First-principles data

PBEsol+D3(BJ) gives In2PSb [P-3m1] a theoretical band gap of 0.00 eV.

HSE06 gives a (010)-oriented Y2Hf2N3 surface [C2/m] (8.4 Å film) a theoretical band gap of 0.00 eV.

HSE06 predicts that a (11-20)-oriented TaNb2VC2 surface [P3m1] (7.7 Å film) has a theoretical band gap of 0.00 eV.

vdW-DF3-opt1 gives the (110) surface of Ti3MoRh2 [P4/mmm] (4.4 Å film) a theoretical band gap of 0.00 eV.

r2SCAN predicts that K3NbO2SeS [Cm] has a theoretical band gap of 3.38 eV.

LDA predicts that LuPtP [P-6m2] has a theoretical band gap of 0.00 eV.

PBEsol predicts that a (010)-oriented In2AlNP2 surface [Imm2] (9.8 Å film) (remark: doubtful: the gap is so narrow that the bands may be crossed or inverted) has a theoretical band gap of 0.08 eV.

HSE06 gives a slab cut parallel to the (11-20) plane of potassium hexafluoroplatinate(V) (about 7 Å thick, with N for the outermost F) a theoretical band gap of 0.00 eV.

r2SCAN predicts that a slab cut parallel to the (010) plane of Pt5Ni (about 12 Å thick) has a theoretical band gap of 0.00 eV.

LDA predicts that a (100)-oriented Nb2Al3 surface [C2/m] (3.5 Å film) has a theoretical band gap of 0.00 eV.

HSE06 predicts that the (100) surface of Nb3Al2 [P4/mbm] (17.4 Å film) has a theoretical band gap of 0.00 eV.

HSE03 gives a (010)-oriented PtNi2Cu3 surface [Cm] (6.5 Å film) a theoretical band gap of 0.00 eV.

MS0 gives the (110) surface of Ta2VFe [Fm-3m] (6.5 Å film) a theoretical band gap of 0.00 eV.

HSE06 predicts that NbPd2 [Immm] has a theoretical band gap of 0.00 eV.

r2SCAN predicts that a (10-10)-oriented scandium monoxide surface [R-3m] (9.5 Å film) has a theoretical band gap of 0.00 eV.

HSE06 gives TiWO3 [C2/m] a theoretical band gap of 0.00 eV.

HSEsol predicts that Ag5RhCo6Al4 [Fmm2] has a theoretical band gap of 0.00 eV.

HSE12 predicts that the (100) surface of In8Sn3 [C2/m] (10.2 Å film) has a theoretical band gap of 0.00 eV.

r2SCAN predicts that a (110)-oriented Sc4ZrRh surface [C2/m] (9.4 Å film) has a theoretical band gap of 0.00 eV.

HSE06 gives a (100)-oriented In5PAs4 surface [I4/mmm] (7.9 Å film) a theoretical band gap of 0.00 eV.

HISS predicts that a sheet of Sn4PtS8Se2 [Cm] (2 layers) has a theoretical band gap of 2.27 eV.

HSE06 predicts that the (11-20) surface of BaCaAu2As2 [P-3m1] (4.5 Å film) has a theoretical band gap of 1.16 eV.

r²SCAN+SOC predicts that W3GeSi5 [I4mm] has a theoretical band gap of 0.00 eV.

r2SCAN gives IrNi6Cu2Ag3 [Immm] a theoretical band gap of 0.00 eV.

LDA predicts that a (110)-oriented RbPS3 surface [Immm] (21.4 Å film) has a theoretical band gap of 1.79 eV.

HSE06+D3(BJ) gives a sheet of V2Sn3Se10 [C2/m] (2 layers) a theoretical band gap of 0.00 eV.

PBEsol gives AgAuSb2Te2 [Cm] a theoretical band gap of 0.00 eV.

MS-PBEl gives a (001)-oriented Pb4CdS5 surface [I4/m] (8.8 Å film) a theoretical band gap of 1.45 eV.

HSE06 gives a (010)-oriented BaPt2AsSb surface [P21/m] (6.9 Å film) a theoretical band gap of 0.00 eV.

r2SCAN predicts that a (11-20)-oriented SrMgPd2 surface [R-3m] (9.0 Å film) has a theoretical band gap of 0.00 eV.

BEEF-vdW predicts that K3InBr4 [I4/mmm] has a theoretical band gap of 2.71 eV.

Experimentally, bulk Cr (Im-3m) has a band gap of 0 eV (a metal, no gap). HLE17 predicts that a (311)-oriented bcc chromium surface (6.4 Å film) has a theoretical band gap of 0.00 eV.